Calculations on Ba₅OS₄ (space group I4) with r2SCAN+rVV10 and r2SCAN yield a dimensionless Fröhlich hole–phonon coupling constant of 4.22, a hole polaron binding energy of 135 meV, a polaron mass for holes of 4.5 m0 and an effective longitudinal optical phonon frequency of 30 meV.

Calculations on the W 4f core level of W2B (space group I4/mcm) (reference: tungsten, in space group 229) with DFT (r2SCAN) yield a binding energy relative to the Fermi level of 31.30 eV, a BE shift of -0.10 eV, an initial-state contribution to the core-level shift of 0.00 eV and a final-state contribution to the core-level shift of -0.09 eV.

With r2SCAN+rVV10, we obtain for CsPaOS2 (space group P21/m) (at 300 K) a cubic force at classical thermal amplitudes (% of harmonic) of 19, a four-phonon share of heat-carrying phonon scattering in per cent of 22 and a Wigner coherence term as a percentage of total κL of 9.

In the lab, AlH3 (Pnnm) shows a volume of 9.52 Å³/atom (293 K, diffraction). With DFT (r2SCAN), we obtain for AlH3 (space group Cmcm) a cell volume per atom of 9.8 Å^3/atom.